## ZnCd<sub>2</sub>Hg<sub>3</sub>Te<sub>6</sub> (space group P1)
DFT-r2SCAN results
E<sub>form</sub>: -0.4 eV per atom

## NbVAs<sub>4</sub> (space group Cm)
DFT-PBE results
E<sub>form</sub>: -0.5 eV per atom

## ordered Sb<sub>2</sub>Se<sub>1.5</sub>Te<sub>1.5</sub> (space group Pm)
PET-OMAD-S+D3(BJ) (machine-learned potential) results
E<sub>form</sub>: -0.2 eV per atom

## Pt<sub>2</sub>SSe<sub>2</sub>Te (space group P3m1)
PBE+D3(BJ) results
E<sub>form</sub>: -0.4 eV per atom

## ScNbSi<sub>4</sub> (space group Amm2)
DFT-PBE results
E<sub>form</sub>: -0.5 eV per atom

## lithium nickelate (space group I4<sub>1</sub>/amd)
DFT-PBE results
E<sub>form</sub>: -1.3 eV per atom
experimental value: LiNiO2 (R-3m): formation enthalpy -593.2 kJ/mol (powder, 298 K, high-temperature oxide melt drop solution calorimetry)

## CaZrCo<sub>4</sub>Si<sub>4</sub> (space group C2/m)
DFT-PBEsol results
E<sub>form</sub>: -0.8 eV per atom

## In<sub>3</sub>PAs<sub>2</sub> (space group I-4m2)
DFT-PBEsol results
E<sub>form</sub>: -0.2 eV per atom

## PtNiGeSi (space group Pmn2<sub>1</sub>)
WC results
remark: doubtful: it includes the strain energy of another functional's geometry
E<sub>form</sub>: -0.5 eV per atom

## Hf<sub>4</sub>Ni<sub>4</sub>AlSn (space group P4/m)
DFT-r2SCAN results
remark: doubtful: it includes the strain energy of another functional's geometry
E<sub>form</sub>: -0.6 eV per atom

## In<sub>3</sub>Al<sub>3</sub>S<sub>2</sub>Se<sub>4</sub> (space group Cm)
PBEsol+D3(BJ) results
remark: doubtful: it includes the strain energy of another functional's geometry
E<sub>form</sub>: -0.6 eV per atom

## ZrRuSi (space group P-62m)
DFT-r2SCAN results
remark: doubtful: it includes the strain energy of another functional's geometry
E<sub>form</sub>: -1.0 eV per atom

## GeCSi<sub>10</sub> (space group Cm)
DFT (LDA) results
E<sub>form</sub>: 0.1 eV per atom

## Cd<sub>2</sub>ZnCl<sub>6</sub> (space group C2/m)
PBE+D3(BJ) results
E<sub>form</sub>: -1.2 eV per atom

## TaMoCN (space group P-6m2)
DFT-r2SCAN results
E<sub>form</sub>: -0.4 eV per atom

## K<sub>3</sub>BiO<sub>3</sub> (space group P2<sub>1</sub>3)
DFT-PBEsol results
E<sub>form</sub>: -1.4 eV per atom

## ordered Zr<sub>0.5</sub>Ti<sub>0.5</sub>O<sub>2</sub> (space group I4<sub>1</sub>/a)
SevenNet-0 (machine-learned potential) results
E<sub>form</sub>: -3.2 eV per atom
experimental value: ZrTiO4 (Pbcn): formation enthalpy -2024.1 kJ/mol (298 K)

## WTiTe<sub>4</sub>, isolated sheet
DFT-r2SCAN results
remark: doubtful: it includes the strain energy of another functional's geometry
E<sub>form</sub>: -0.3 eV per atom

## Li4Ta3NbO12 (space group R3)
DFT (LDA) results
remark: doubtful: it includes the strain energy of another functional's geometry
E<sub>form</sub>: -3.0 eV per atom

## β-silicon carbide
DFT (LDA) results
E<sub>form</sub>: -0.3 eV per atom
experimental value: formation enthalpy -62.7 kJ/mol (3C, 298 K)

## Y3Sc2AlN6 (space group P3m1)
DFT (LDA) results
remark: doubtful: it includes the strain energy of another functional's geometry
E<sub>form</sub>: -2.2 eV per atom

## Ga4AlP5 (space group Imm2)
PBE+D3 results
E<sub>form</sub>: -0.5 eV per atom

## InVO<sub>3</sub> (space group R32)
DFT-r2SCAN results
remark: doubtful: it includes the strain energy of another functional's geometry
E<sub>form</sub>: -2.2 eV per atom

## NbSeSBr2 (space group C2/m, #12), sheet, 1 layer
DFT-r2SCAN results
remark: doubtful: it includes the strain energy of another functional's geometry
E<sub>form</sub>: -1.0 eV per atom

## cubic Rb<sub>2</sub>AgSbCl<sub>6</sub>
DFT-PBEsol results
E<sub>form</sub>: -1.3 eV per atom

## PbCdTe<sub>2</sub> (space group R-3m)
DFT (LDA) results
remark: doubtful: it includes the strain energy of another functional's geometry
E<sub>form</sub>: -0.3 eV per atom

## WMoO6 (space group P21)
revTPSS results
remark: doubtful: it includes the strain energy of another functional's geometry
E<sub>form</sub>: -1.9 eV per atom

## LiSbSe<sub>2</sub> (space group I4<sub>1</sub>/amd)
DFT-PBE results
remark: doubtful: it includes the strain energy of another functional's geometry
E<sub>form</sub>: -0.6 eV per atom

## α-copper indium diselenide
PBE+D3 results
remark: doubtful: it includes the strain energy of another functional's geometry
E<sub>form</sub>: -0.5 eV per atom
experimental value: formation enthalpy -200 kJ/mol

## Al<sub>2</sub>B<sub>3</sub>As<sub>3</sub>P<sub>2</sub> (space group Cm)
PET-MAD-S 1.6+D3(BJ) (machine-learned potential) results
E<sub>form</sub>: -0.2 eV per atom

## Fe<sub>3</sub>NiP<sub>2</sub> (space group Pmn2<sub>1</sub>)
PET-OMat-S (machine-learned potential) results
E<sub>form</sub>: -0.5 eV per atom

## SrTaNO2 (space group Pmc21)
DFT-r2SCAN results
remark: doubtful: it includes the strain energy of another functional's geometry
E<sub>form</sub>: -2.7 eV per atom